Calculations on C2H2BrN3 in Pbca, #61 with r2SCAN+rVV10 yield a calculated band gap of 4.92 eV.

Calculations on Ag2HgNpO6 in P-1, #2 with r2SCAN shifted to the HSE06 gap yield a calculated onset above band gap of 0.13 eV, an onset of direct absorption at 10 per μm of 0.94 eV, a direct absorption at 589 nm of 14 per μm and an efficiency of an ideal solar cell 0.5 μm thick by direct absorption of 23.7 %.

With r2SCAN+rVV10, we obtain for NaTlCuBr3 in P2_1/m, #11 a mean electron mass of 0.58 electron masses.

With r2SCAN, we obtain for MgPd4Cu in C2/m, #12 an elastic constant (C11) of 185 GPa, an elastic constant (C12) of 141 GPa, an elastic constant (C13) of 126 GPa, an elastic constant (C22) of 210 GPa, an elastic constant (C23) of 93.2 GPa and an elastic constant (C33) of 231 GPa.

With r2SCAN, we obtain for SrY5In3 in P6_3/mcm, #193 a mean Bader basin volume (Sr) of 21.2 Å³, a mean Bader basin volume (Y) of 21.2 Å³ and a mean Bader basin volume (In) of 45.9 Å³.

With r2SCAN+rVV10, we obtain for Ba4PdPtCl2 in P2/m, #10 a volume of 33.8 Å³ per atom.

Calculations on K2FeNpO6 in Fm-3m with r2SCAN+U yield a mean Bader charge (K) of 0.85 e, a mean Bader charge (Fe) of 1.96 e, a mean Bader charge (Np) of 2.91 e and a mean Bader charge (O) of -1.09 e.

With r2SCAN, we obtain for NbNi6Zn5 in P2/m, #10 an elastic constant (C46) of 24.5 GPa.

Calculations on MgPt7Bi2P2 in I4/mmm, #139 with r2SCAN yield an absorption of a small sphere in water (400 to 700 nm) of 13 μm²/μm³ and an absorption of a small sphere in water (700 to 1350 nm) of 4.2 μm²/μm³.

Calculations on C16H16NOP in P21 with r2SCAN+rVV10 yield a mean Bader charge (C) of 0.02 e, a mean Bader charge (H) of 0.05 e, a mean Bader charge (P) of 1.19 e, a mean Bader charge (O) of -1.16 e and a mean Bader charge (N) of -1.30 e.

Calculations on Zr2TlC in P63/mmc with r2SCAN yield an interband ε2 (0.5 eV) of 20, an interband ε2 (0.75 eV) of 21, an interband ε2 (1 eV) of 32, an interband ε2 (1.25 eV) of 25, an interband ε2 (1.5 eV) of 19 and an interband ε2 (2 eV) of 20.

Calculations on CaY2ZrAs4 in P2/m, #10 with r2SCAN yield a resistivity times mean free path along worst axis of 74.5 ×10⁻¹⁶ Ω m².

Calculations on RuIr3 in Pm-3m, #221 with r2SCAN yield an interband ε2 (3 eV) of 21 and an interband ε2 (5 eV) of 6.9.

Calculations on IrPd3B2 in C2/m with r2SCAN yield a bulk modulus of 197 GPa.

Calculations on PdSe2Br6 in P-1, #2 with r2SCAN+rVV10 yield a mean electron mass of 1.80 electron masses.

Calculations on Fr2YbAgBr6 in Fm-3m, #225 with r2SCAN+rVV10 yield a calculated band gap of 0.06 eV.

With r2SCAN, we obtain for Pd2CuBi in P4/mmm a states at Fermi level with spin-orbit coupling of 0.35 per eV per atom.

Calculations on Rb2KAuO2 in Pnnm, #58 with r2SCAN+rVV10 yield an energy of formation of -1.12 eV per atom.

Calculations on Bi4As3S in Pm, #6 with r2SCAN+rVV10 yield a field gradient Vzz (S) of -2.93 ×10²¹ V/m², a field gradient's asymmetry (S) of 0.17, a quadrupole coupling size (S) of 4.92 MHz and a highest NQR line (S) of 2.47 MHz.

Calculations on Hf3Rh2Ga3 in P-62m, #189 with r2SCAN yield an energy of formation of -0.71 eV per atom.

Calculations on L21 Co2ZrSn with r2SCAN yield an interband ε2 (3 eV) of 28 and an interband ε2 (5 eV) of 12.

Calculations on FeVO4·H2O in P-1, #2 with HSE06 yield a calculated least direct gap of 3.76 eV.

Calculations on ScAgGa in P6_3/mmc, #194 with r2SCAN yield a reflectance (450 nm) of 41 %, a reflectance (550 nm) of 47 %, a reflectance (633 nm) of 57 % and a reflectance (650 nm) of 58 %.

With r2SCAN, we obtain for YAu2Zn in R-3m, #166 an interband ε2 (0.5 eV) of 52, an interband ε2 (0.75 eV) of 26, an interband ε2 (1 eV) of 16, an interband ε2 (1.25 eV) of 14, an interband ε2 (1.5 eV) of 13 and an interband ε2 (2 eV) of 9.8.

With r2SCAN, we obtain for MgFe6Ga6 in Immm, #71 a shear modulus of 63.3 GPa, a Young's modulus of 161 GPa, a Poisson ratio of 0.27, a density of 7.10 g/cm³, a hydrostatic bulk modulus of 117 GPa and a universal anisotropy index of 0.81.

Calculations on Tm2O3 in C2/m with HSE06 (remark: 4f levels left out) yield a calculated band gap of 5.77 eV. Measurements on Tm2O3 (Ia-3) find a band gap of 5.4 eV (optical edge).

With r2SCAN shifted to the HSE06 gap, we obtain for Li2SrPuO6 in R-3 a refractive index at long wavelengths of 2.08, an electronic permittivity of 4.33, a refractive index at 589 nm of 2.22, a birefringence at long wavelengths of 0.102, a birefringence at 589 nm of 0.160 and an onset of direct absorption at 1 per μm of 2.50 eV.

Calculations on Mg3NiRh2 in Cmmm, #65 with r2SCAN yield an elastic constant (C44) of 80.2 GPa, an elastic constant (C55) of 80.9 GPa and an elastic constant (C66) of 44.4 GPa.

Calculations on Tl2In3I5 in C2/m, #12 with r2SCAN+rVV10 yield an electron density of states mass of 0.61 m_e, an effective density of conduction states at 300 K of 1.2e+19 per cm³, a distance to the next conduction band of 0.80 eV, a hole mass of 0.34 m_e, a hole density of states mass of 0.76 m_e and an effective density of valence states at 300 K of 1.7e+19 per cm³.

With r2SCAN+rVV10, we obtain for C12H24CuN10O8 in P-1, #2 an energy of formation of -0.39 eV per atom.

With r2SCAN+rVV10, we obtain for CsAgHfSe3 in P2_1/m, #11 a mean Bader basin volume (Cs) of 36.7 Å³, a mean Bader basin volume (Ag) of 19.5 Å³, a mean Bader basin volume (Hf) of 13.4 Å³ and a mean Bader basin volume (Se) of 32.7 Å³.

With HSE06, we obtain for Ra2AcSbO6 in R-3, #148 a calculated least direct gap of 5.15 eV, a calculated band gap with spin-orbit coupling of 4.81 eV and a calculated least direct gap with spin-orbit coupling of 5.16 eV.